Computed values

Crystal  Space group  Case  Theory  Result  expt.
rhombohedral InGaO3  R32, #155  tin replacing indium, 1 in 8  PBE  lattice parameter a 5.359 Å; c lattice constant 14.18 Å; mean dopant–neighbour distance over the 6 closest atoms 2.133 Å; volume change per atom 0.936 %  -
monoclinic InAl4Sb5  Cm, #8  titanium replacing aluminum (site 3 of 4), 1 in 12  PBEsol  lattice parameter a 7.654 Å; lattice parameter b 4.420 Å; c lattice constant 18.18 Å; mean dopant–neighbour distance over the 4 closest atoms 2.699 Å; volume change per atom 0.423 %  -
cubic Ga3AlN4  P-43m, #215  lead replacing aluminum, 1 in 4  r2SCAN  lattice parameter a 4.533 Å; mean dopant–neighbour distance over the 4 closest atoms 2.252 Å; volume change per atom 4.215 %  -
hexagonal NbWMo2Se8  P-6m2, #187  -  r²SCAN+rVV10  lattice parameter a 3.346 Å; c lattice constant 26.09 Å  -
tetragonal NbP  I41md, #109  silicon replacing phosphorus, 1 in 18  PBEsol  lattice parameter a 3.327 Å; c lattice constant 11.29 Å; mean dopant–neighbour distance over the 6 closest atoms 2.560 Å; volume change per atom 0.334 %  -
4H-SiC  P63mc  P substituting for C (site 1 of 2), 1 in 16  PBE  lattice parameter a 3.130 Å; c lattice constant 10.26 Å; mean dopant–neighbour distance over the 4 closest atoms 2.178 Å; volume change per atom 3.763 %  -
rhombohedral PdNi  R-3m, #166  -  LDA  lattice parameter a 2.630 Å; c lattice constant 12.39 Å  -
orthorhombic La3In8Pb  Pmmm, #47  cadmium replacing indium (site 3 of 5), 12.5% Cd  r2SCAN  lattice parameter a 4.769 Å; lattice parameter b 4.831 Å; c lattice constant 14.25 Å; mean dopant–neighbour distance over the 12 closest atoms 3.363 Å; volume change per atom -0.306 %  -
wurtzite CdTe  P63mc  Al substituting for Cd, 5.56% Al  PBEsol  lattice parameter a 4.610 Å; c lattice constant 7.443 Å; mean dopant–neighbour distance over the 4 closest atoms 2.684 Å; volume change per atom 0.044 %  -
trigonal SrMg2FeH8  P-3m1, #164  bismuth replacing magnesium, 1 in 6  PBE  lattice parameter a 4.542 Å; c lattice constant 6.739 Å; mean distance between the dopant and the closest atom 2.383 Å; volume change per atom 4.963 %  -
elpasolite Cs2LiLuCl6  -  antimony replacing lutetium, 1 in 4  PBE  lattice parameter a 10.57 Å; mean dopant–neighbour distance over the 6 closest atoms 2.670 Å; volume change per atom 0.728 %  -
Sn3Si3N8  Pm  Ge substituting for Si (site 2 of 3), 1 in 6  r2SCAN  lattice parameter a 8.240 Å; lattice parameter b 3.161 Å; c lattice constant 8.323 Å; mean dopant–neighbour distance over the 4 closest atoms 1.889 Å; volume change per atom 1.686 %  -
rhombohedral Ag3SbSe3  R3c, #161  germanium replacing antimony, 1 in 4  PBE  lattice parameter a 11.36 Å; c lattice constant 9.563 Å; mean dopant–neighbour distance over the 3 closest atoms 2.557 Å; volume change per atom -2.090 %  -
MoO3-II  P21/m, #11  niobium replacing molybdenum, 1 in 8  rev-vdW-DF2  lattice parameter a 3.914 Å; lattice parameter b 3.719 Å; c lattice constant 7.254 Å; mean dopant–neighbour distance over the 4 closest atoms 1.914 Å; volume change per atom 0.569 %  -
monoclinic Al2InGaP3As  Cm, #8  zinc replacing aluminum (next to 2 As and 2 P), 1 in 12  PBE  lattice parameter a 13.32 Å; lattice parameter b 4.001 Å; c lattice constant 6.942 Å; mean dopant–neighbour distance over the 4 closest atoms 2.404 Å; volume change per atom -0.123 %  -
BaPbAl4Te8  P422  -  PBE  lattice parameter a 8.476 Å; c lattice constant 6.757 Å  -
BiSbS3  R3m  -  PBE+D3(BJ)  lattice parameter a 3.944 Å; c lattice constant 27.25 Å; crystallographic density D_x 5.794 g/cm³; average distance from each atom to its closest neighbor 2.734 Å; average interlayer spacing 9.082 Å  -
ferroelectric NaNO2  -  carbon replacing oxygen, 1 in 16  r2SCAN  lattice parameter a 3.487 Å; lattice parameter b 5.419 Å; c lattice constant 5.521 Å; mean distance between the dopant and the closest atom 1.179 Å; volume change per atom 1.812 %  -
Pd2Si  Pnma  -  r2SCAN  lattice parameter a 6.302 Å; lattice parameter b 3.695 Å; c lattice constant 7.320 Å  -
Cu2TlSe2  I4/mmm  -  PBEsol  lattice parameter a 3.770 Å; c lattice constant 14.07 Å; crystallographic density D_x 8.128 g/cm³; average distance from each atom to its closest neighbor 2.612 Å; minimum distance between any two atoms 2.435 Å  a = 3.852 Å (X-ray diffraction)
orthorhombic HfSn2GeO8  Cmm2, #35  -  PBE  lattice parameter a 6.706 Å; lattice parameter b 6.742 Å; c lattice constant 6.324 Å  -
TaWMo  I4mm  Ti substituting for Ta, 1 in 9  r2SCAN  lattice parameter a 3.189 Å; c lattice constant 9.646 Å; mean dopant–neighbour distance over the 14 closest atoms 2.956 Å; volume change per atom -0.445 %  -
monoclinic Au2P3  C2/m, #12  -  r2SCAN  lattice parameter a 5.888 Å; lattice parameter b 14.44 Å; c lattice constant 4.731 Å  a = 5.863, b = 14.439, c = 4.674 Å (X-ray diffraction, on the paper's own axes)
GeSb2Te4  R3m  -  rev-vdW-DF2  lattice parameter a 4.282 Å; c lattice constant 41.22 Å  -